{"compound": "A15 Mo3Si", "space_group": "Pm-3n, no. 223", "method": "SCAN", "formation energy from the elements [eV/atom]": -0.29, "measured": "formation enthalpy = -125.2 kJ/mol (single crystal, 298 K)"}
{"compound": "CaO6V2", "space_group": "C2/m, no. 12", "method": "MS2", "formation energy from the elements [eV/atom]": -2.67, "measured": "formation enthalpy = -2329.3 kJ/mol (single crystal, 298 K)"}
{"compound": "CsCl-type TlBr", "space_group": "Pm-3m", "method": "RPBE", "remark": "negative for an imaginary frequency, so the structure is unstable in this method; without LO-TO splitting", "highest-frequency Γ mode without LO–TO splitting [cm^-1]": -30, "measured": "zone-centre TO phonon = 43 cm⁻¹ (table mostly at 300 K)"}
{"compound": "luberoite (Pt5Se4)", "method": "vdW-DF-cx", "formation energy from the elements [eV/atom]": -0.28, "measured": "formation enthalpy = -265.4 kJ/mol (298 K)"}
{"compound": "spinel Cr2Se4Zn", "method": "PBE+U", "Cr spin magnetic moment m_s [Bohr magnetons]": 3.11, "measured": "ordered moment = 3 μB (for Cr, 4.2 K)"}
{"compound": "copper metaborate B2CuO4", "method": "r²SCAN+D3", "formation energy from the elements [eV/atom]": -2.10}
{"compound": "DyFeO3 orthoferrite", "method": "r²SCAN+D3", "remark": "in its own antiferromagnetic order; 4f moments left out", "net magnetization [μB/atom]": 0.00}
{"compound": "Br2CuO2Sr2", "space_group": "I4/mmm, no. 139", "method": "PBE0", "Cu spin magnetic moment m_s [Bohr magnetons]": 0.68}
{"compound": "Ag2Gd", "space_group": "I4/mmm, no. 139", "method": "DFT (LDA)", "Gd spin magnetic moment m_s [Bohr magnetons]": 6.97}
{"compound": "O4WZn", "space_group": "P2/c, no. 13", "method": "PBE0, Reuss's bound, as under hydrostatic pressure", "bulk modulus K [GPa]": 144, "measured": "bulk modulus = 145 GPa (wolframite)"}
{"compound": "cotunnite-type CaH2", "method": "hybrid DFT (HSE06)", "calculated minimum direct band gap [eV]": 4.87}
{"compound": "monoclinic GaTe", "space_group": "C2/m", "system": "on the r2SCAN+rVV10 structure", "method": "LC-ωPBE", "calculated energy gap [eV]": 5.87, "measured": "band gap = 1.65 eV (room-temperature photoluminescence peak)"}
{"compound": "Bi4Pb7Se13", "space_group": "C2/m, no. 12", "system": "structure from r2SCAN with the rVV10 vdW correction", "method": "mTASK", "calculated minimum direct band gap [eV]": 1.47, "measured": "band gap = 0.29 eV (monoclinic)"}
{"compound": "GaLiS2", "space_group": "Pna2_1, no. 33", "system": "single point on the r2SCAN geometry", "method": "G0W0@r²SCAN", "calculated energy gap [eV]": 4.90, "measured": "optical gap = 4.02 eV (at 80 K, from a Tauc plot of absorption, on a single crystal)"}
{"compound": "GaMo4S8", "space_group": "F-43m, no. 216", "method": "RPBE", "formation energy from the elements [eV/atom]": -0.69}
{"compound": "CeNiC2", "space_group": "Amm2", "method": "r²SCANh", "C33 [GPa]": 268, "C44 [GPa]": 120, "C66 [GPa]": 77.0}
{"compound": "rhombohedral I3Sb", "method": "DFT (LDA)", "calculated minimum direct band gap [eV]": 1.87, "measured": "band gap = 2.3 eV"}
{"compound": "Cu3LiS4Ti", "space_group": "P-43m, no. 215", "method": "hybrid DFT (HSE06)", "calculated energy gap [eV]": 2.60, "measured": "band gap = 2.23 eV (powder, diffuse reflectance)"}
{"compound": "Na2MoO4", "space_group": "Fd-3m", "method": "revTPSS", "mean atomic volume [Å^3/atom]": 13.7, "measured": "volume = 13.50 Å³/atom (298 K, diffraction)"}
{"compound": "orthorhombic O3PrSc", "system": "single point on the r2SCAN geometry", "method": "HISS", "remark": "4f levels left out", "calculated minimum direct band gap [eV]": 6.99, "measured": "band gap = 4.74 eV"}
{"compound": "RhPb", "space_group": "P6/mmm", "method": "DFT (r2SCAN)", "formation energy from the elements [eV/atom]": -0.15, "measured": "formation enthalpy = -33 kJ/mol (high-temperature direct synthesis calorimetry)"}
{"compound": "L10 IrNb", "method": "PBE0", "bulk modulus K [GPa]": 291, "measured": "bulk modulus = 301 GPa (CuAu type)"}
{"compound": "Cd4I3P2", "space_group": "Pbca, no. 61", "method": "optB88-vdW", "mean atomic volume [Å^3/atom]": 29.6, "measured": "volume = 28.83 Å³/atom (diffraction)"}
{"compound": "defect chalcopyrite Ga2HgSe4", "system": "structure from r2SCAN with the rVV10 vdW correction", "method": "G0W0@HSE06", "calculated energy gap [eV]": 2.32, "measured": "band gap = 1.95 eV (single crystal, photoelectric measurements)"}
{"compound": "α-AlHO2", "method": "HSEsol", "calculated minimum direct band gap [eV]": 7.90}
{"compound": "Mn3O8Ta2", "space_group": "I4_1/a, no. 88", "system": "geometry optimized at the r²SCAN+U level", "method": "r²SCANh", "calculated energy gap [eV]": 3.43}
{"compound": "L12 AuCu3", "method": "BEEF-vdW", "shear modulus of a randomly oriented polycrystal [GPa]": 39.5, "E (polycrystalline average) [GPa]": 107, "Poisson coefficient ν in the isotropic approximation": 0.355, "C11 [GPa]": 152, "C12 [GPa]": 108, "C13 [GPa]": 108, "measured": "C11 = 190.7 GPa (single crystal), C12 = 138.3 GPa (single crystal); AuCu3 (fcc, Fm-3m): Young's modulus = 114.74 GPa (polycrystal)"}
{"compound": "beta-AuTi3", "space_group": "Pm-3n, no. 223", "method": "LAK", "formation energy from the elements [eV/atom]": -0.28}
{"compound": "CsGeI3", "space_group": "R3m", "method": "DFT-PBE", "calculated energy gap [eV]": 1.09, "measured": "band gap = 1.6 eV"}
{"compound": "Ba2BiFeS5", "space_group": "Pnma, no. 62", "method": "AM05", "mean atomic volume [Å^3/atom]": 25.9, "measured": "volume = 26.52 Å³/atom (293 K, diffraction)"}
{"compound": "low-temperature GeS2", "space_group": "Fdd2, no. 43", "method": "optB86b-vdW", "mean atomic volume [Å^3/atom]": 25.4, "measured": "volume = 24.82 Å³/atom (diffraction)"}
{"compound": "L21 AlNi2Zr", "method": "BLYP", "mean atomic volume [Å^3/atom]": 14.9}